Computed values

formula; space group; system; functional; remark; result; experiment
zinc hafnium oxide (ZnHfO3); R-3; -; r2SCAN; without LO-TO splitting; highest zone-center phonon frequency 670 cm-1; -
3R-NbSe2; -; +0.5% equibiaxial strain in (0001); LAK; -; calculated band gap 0.00 eV; unstrained NbSe2 (P63/mmc): band gap = 0 eV (a metal, no gap)
chalcopyrite MgSnP2; -; under uniaxial strain of +3.6% in the [110] direction, other dimensions fixed; DD-RSH-CAM; -; calculated band gap 1.88 eV; -
Mo-Au-Zn compound MoAuZn; P4mm; -; PBEsol; -; formation energy 0.10 eV/atom; -
La-Tl-Ga compound La3Tl2Ga; P-3m1; -; PBEsol; -; lowest optical phonon at the zone centre (negative if imaginary) 45.91 cm⁻¹; -
Cu2ZnGeTeSe3; P1; -; SevenNet-l3i5 (machine-learned potential); -; volume 23.8 Å³/atom; -
MnHgSeTe; P3m1; -; LDA; not the ground state; "density of states within about 0.2 eV of the Fermi level 0.189 states/eV per atom; spin polarisation near the Fermi level -52.77 %; largest spin moment on one atom 4.176 μB"; -
palladium phosphide (PdP2); C2/c; under uniaxial strain of -2.4% in the [001] direction, other dimensions fixed; B3PW91; -; calculated band gap 1.47 eV; unstrained PdP2 (C2/c): band gap = 0.65 eV
tantalum niobium nitride (Ta2NbN3); P-62c; -; PBEsol; -; bulk modulus 320 GPa; -
calcium lead selenide (Ca2PbSe3); P-3m1; -; PET-OMAD-S (machine-learned potential); without LO-TO splitting; highest zone-center phonon frequency 243 cm-1; -
Mg2FeH6; Fm-3m; -; PBEsol; -; bulk modulus 85 GPa; bulk modulus = 75.4 GPa (powder, high-pressure synchrotron X-ray diffraction)
lanthanum gold telluride (LaAuTe); P4/nmm; -; PET-OMat-S (machine-learned potential); -; "elastic constant C44 1.79 GPa; Poisson's ratio (Hill average) 0.436"; -
Ta-W-Ru compound Ta3W2Ru; P4/mmm; -; SOGGA11; -; volume 16.8 Å³/atom; -
YHf2NbO8; I-4; -; r2SCAN+rVV10; -; formation energy -3.63 eV/atom; -
yttrium scandium germanide (YScGe2); Amm2; -; PBEsol; -; formation energy -0.92 eV/atom; -
indium oxide (In2O3); C2/m; -; MS-B86bl; -; calculated band gap 1.24 eV; In2O3 (phase not stated): optical gap = 3.7 eV (direct)